HfZrCN in P4/mmm by r²SCAN → volume 12.3 Å3/atom
TaW2Mo in Pmmm by PET-OMAD-S (machine-learned potential) → volume 16.0 Å3/atom
BN in F-43m by GFN1-xTB (tight binding) → volume 5.9 Å3/atom; vs measured: volume 5.91 Å³/atom (diffraction)
TiWMoAl in F-43m by PBE → volume 15.7 Å3/atom
TiCu2Pt in Fm-3m by PET-OMAD-S (machine-learned potential) → volume 13.2 Å3/atom
HfMoN in P3m1 by PET-OMat-S (machine-learned potential) → volume 13.8 Å3/atom
ScP2 in P6/mmm by r²SCAN → volume 16.7 Å3/atom
BNO4 in I-4 by PBEsol → volume 8.1 Å3/atom
NaCl-type LiI by PBEsol → volume 25.7 Å3/atom; vs measured: volume 27.00 Å³/atom (diffraction)
hcp Re, +1.2% biaxial strain in the (0001) plane by PBE → volume 15.2 Å3/atom; vs measured: unstrained Re (P63/mmc): volume 14.71 Å³/atom (diffraction)
zinc-blende GaAs in F-43m, -2% biaxial strain in the (001) plane by PET-MAD-S 1.6 (machine-learned potential) → volume 22.3 Å3/atom; vs measured: unstrained GaAs (F-43m): volume 22.59 Å³/atom (diffraction)
fluorite-type SrCl2 in Fm-3m, -4.5% uniaxial strain along [111] by PET-OMat-S (machine-learned potential) → volume 28.8 Å3/atom; vs measured: unstrained SrCl2 (Fm-3m): volume 28.23 Å³/atom (diffraction)
low quartz (SiO2) by LDA → volume 12.2 Å3/atom; vs measured: volume 12.55 Å³/atom (diffraction)
In2AlP3 in I-4m2 by r²SCAN → volume 23.8 Å3/atom
GeSiC2 in P-4m2, -1% uniaxial strain along [001] by GFN1-xTB (tight binding) → volume 11.7 Å3/atom
NaCl-type ScSb, +1% biaxial strain in the (110) plane by PBEsol → volume 24.7 Å3/atom; vs measured: unstrained ScSb (Fm-3m): volume 25.14 Å³/atom (diffraction)